{"formula": "AuBa₂Sr", "sg": "P4/mmm, no. 123", "case": "neutral gold vacancy defect (Vac_Au), 32-atom cell, from the pure elements", "xc": "SevenNet-0 (machine-learned potential)", "formation energy E_f [eV]": 1.29}
{"formula": "CoNi₃TaZr", "sg": "R3m, no. 160", "xc": "BEEF-vdW", "enthalpy of formation [eV atom⁻¹]": -0.26}
{"formula": "In3Ga4AsSb6", "sg": "Cm", "case": "neutral Sb vacancy (site 4 of 6), 42-atom cell, from the pure elements", "xc": "SCAN+rVV10", "remark": "doubtful: it includes the strain energy of another functional's geometry", "formation energy E_f [eV]": 2.93}
{"formula": "Ni₂Si₄Ti₃ (001)", "sg": "C2/m, no. 12", "case": "6.8 Å film", "xc": "r2SCAN+rVV10", "surface energy per unit area [J/m²]": 2.31}
{"formula": "Rh3NiAl2", "sg": "P4/mmm", "xc": "r2SCAN", "DOS within ~0.4 eV of E_F [states/eV per atom]": 0.515, "spin polarization near the Fermi level [%]": -51.45, "maximum atom-resolved spin moment [μ_B]": 1.102}
{"formula": "AlTi₂", "sg": "I4/mmm, no. 139", "case": "zinc-on-aluminum substitution (Zn_Al), 1 in 9", "xc": "PBEsol", "substitution energy E_sub [eV]": 0.25}
{"formula": "Ni₂W", "sg": "P6/mmm, no. 191", "case": "neutral carbon interstitial defect (Cᵢ), 36-atom cell", "xc": "HSE06", "remark": "doubtful", "DOS within ~0.4 eV of E_F [states/eV per atom]": 0.436}
{"formula": "Al₃RuTi₂", "sg": "P6₃/mmc, no. 194", "case": "neutral aluminum vacancy defect (Vac_Al), 36-atom cell, from the pure elements", "xc": "HSE06", "remark": "doubtful: it includes the strain energy of another functional's geometry", "formation energy E_f [eV]": 2.37}
{"formula": "CoNiSi₂V₂", "sg": "P4̄m2, no. 115", "case": "neutral cobalt antisite on the vanadium site (Co_V), 24-atom cell", "xc": "PBEsol", "remark": "doubtful: the result may have an error that comes from the set-up or the analysis", "average outward displacement of the defect's nearest neighbors [angstrom]": -0.005}
{"formula": "Se₆SnTe₂Zr₃", "sg": "P1, no. 1", "xc": "rev-vdW-DF2", "mean nearest-neighbour (NN) distance of tin for a coordination number of 6 [angstrom]": 2.829}
{"formula": "HfCo2Al5", "sg": "I4/mmm", "case": "(100) surface, 3.9 Å film", "xc": "HSE06", "workfunction [eV]": 4.27}
{"formula": "Al₂Co₂Ti", "sg": "R3m, no. 160", "case": "gold-on-cobalt substitution (Au_Co) (next to 6 Al and 6 Co), 1 in 14", "xc": "PBEsol", "DOS within ~0.4 eV of E_F [states/eV per atom]": 0.972, "spin polarization near the Fermi level [%]": -13.91, "total magnetization of the cell [μ_B]": 6.869, "maximum atom-resolved spin moment [μ_B]": 0.706}
{"formula": "Co₅Ga₄Mn (110)", "sg": "P4/mmm, no. 123", "case": "8.0 Å film", "xc": "BEEF-vdW", "DOS within ~0.2 eV of E_F [states/eV per atom]": 0.872, "spin polarization near the Fermi level [%]": 14.50, "maximum atom-resolved spin moment [μ_B]": 3.347}
{"formula": "NTiZr (010)", "sg": "C2/m, no. 12", "case": "4.7 Å film", "xc": "PET-OMat-S (machine-learned potential)", "surface energy per unit area [J/m²]": 1.99}
{"formula": "AlPdSr₂", "sg": "R3m, no. 160", "case": "neutral palladium vacancy defect (Vac_Pd), 28-atom cell, from the pure elements", "xc": "HSE06", "remark": "doubtful: it includes the strain energy of another functional's geometry", "formation energy E_f [eV]": 2.46}
{"formula": "Co₃IrNi", "sg": "Cm, no. 8", "xc": "HSEsol", "calculated E_g [eV]": 0.00}
{"formula": "La5Ag4Al", "sg": "P4/mmm", "case": "Tl substituting for Al, 1 in 4", "xc": "BEEF-vdW", "DOS within ~0.4 eV of E_F [states/eV per atom]": 1.113}
{"formula": "PdPtZr₆", "sg": "Pm3̄, no. 200", "xc": "HSE06", "DOS within ~0.4 eV of E_F [states/eV per atom]": 0.831}
{"formula": "AlN₃Ti₄", "sg": "P6₃/mmc, no. 194", "case": "calcium-on-titanium substitution (Ca_Ti) (3-fold site), 3.12% Ca", "xc": "HSEsol", "calculated energy gap between occupied and unoccupied states [eV]": 0.000}
{"formula": "tantalum(IV) telluride (TaTe₂)", "sg": "R3m, no. 160", "case": "2D sheet, 2 layers", "xc": "r2SCAN+D3(BJ)", "DOS within ~0.2 eV of E_F [states/eV per atom]": 0.873}
{"formula": "CuFe₃Pt₄", "sg": "P4/mmm, no. 123", "case": "chromium-on-iron substitution (Cr_Fe) (site 1 of 2), 16.7% Cr", "xc": "PBEsol", "remark": "doubtful", "DOS within ~0.4 eV of E_F [states/eV per atom]": 0.752, "spin polarization near the Fermi level [%]": -36.46, "total magnetization of the cell [μ_B]": 14.18, "maximum atom-resolved spin moment [μ_B]": 2.972}
{"formula": "As₅Ga₇P₂", "sg": "Cm, no. 8", "case": "germanium-on-arsenic substitution (Ge_As) (site 3 of 5), 1 in 10", "xc": "r2SCAN", "lattice parameter a [angstrom]": 17.39, "b [angstrom]": 3.934, "c [angstrom]": 9.727, "average distance from the dopant site to its 4 nearest neighbors [angstrom]": 2.430, "relative variation of the volume per atom [%]": 0.131}
{"formula": "Ru₃Si₂V (110)", "sg": "P4/mmm, no. 123", "case": "6.2 Å film", "xc": "PBEsol", "surface energy per unit area [J/m²]": 2.23}
{"formula": "Ge8Ru2AsP7", "sg": "P1", "case": "far pair", "xc": "rev-vdW-DF2", "remark": "doubtful: it includes the strain energy of another functional's geometry", "pair binding energy (negative = bound) [eV]": 0.026}
{"formula": "zinc polonide (ZnPo)", "sg": "F4̄3m, no. 216", "xc": "HSE06", "lattice parameter a [angstrom]": 6.353, "density [g/cm³]": 7.106, "nearest-neighbor distance averaged over all atoms [angstrom]": 2.751, "smallest interatomic separation [angstrom]": 2.751, "lab value": "a = 6.309 Å (X-ray powder diffraction), density 7.2 g/cm³ (sphalerite)"}
{"formula": "NbSi₄Ti (100)", "sg": "C2/m, no. 12", "case": "6.8 Å film", "xc": "HSE12s", "calculated E_g [eV]": 0.00}
{"formula": "ordered GeS₀.₅Se₀.₅", "sg": "Pmn2₁, no. 31", "case": "chlorine-on-sulfur substitution (Cl_S), 25% Cl", "xc": "r2SCAN+rVV10", "lattice parameter a [angstrom]": 3.696, "b [angstrom]": 10.77, "c [angstrom]": 4.469, "average distance from the dopant site to its 3 nearest neighbors [angstrom]": 2.812, "relative variation of the volume per atom [%]": -0.256}
{"formula": "N₂TaY", "sg": "P6₃/mmc, no. 194", "case": "lanthanum-on-yttrium substitution (La_Y), 1 in 8", "xc": "PBEsol+SOC", "DOS within ~0.4 eV of E_F [states/eV per atom]": 0.068}
{"formula": "SnGe3Si6", "sg": "Cm", "case": "neutral Si vacancy (site 6 of 6), 30-atom cell", "xc": "mBJ", "remark": "doubtful: the moment doesn't fit the electron count, so bands are partly filled on this k-mesh", "total magnetization of the cell [μ_B]": 0.606, "maximum atom-resolved spin moment [μ_B]": 0.085}
{"formula": "B₄CoFe₃", "sg": "Cm, no. 8", "xc": "RPA@PBEsol", "remark": "doubtful: it includes the strain energy of another functional's geometry", "ΔH_mix relative to FeB (Cmcm) and CoB (Cmcm) [meV/atom]": 36.89}
{"formula": "A15 Nb₃Si", "sg": "Pm3̄n, no. 223", "case": "manganese-on-silicon substitution (Mn_Si), 25% Mn", "xc": "PBEsol", "DOS within ~0.4 eV of E_F [states/eV per atom]": 0.903}
{"formula": "CrLa₂O₆", "sg": "C2/c, no. 15", "xc": "HSE06", "calculated E_g [eV]": 3.54, "lab value": "band gap 2.39 eV (powder, diffuse reflectance absorption edge)"}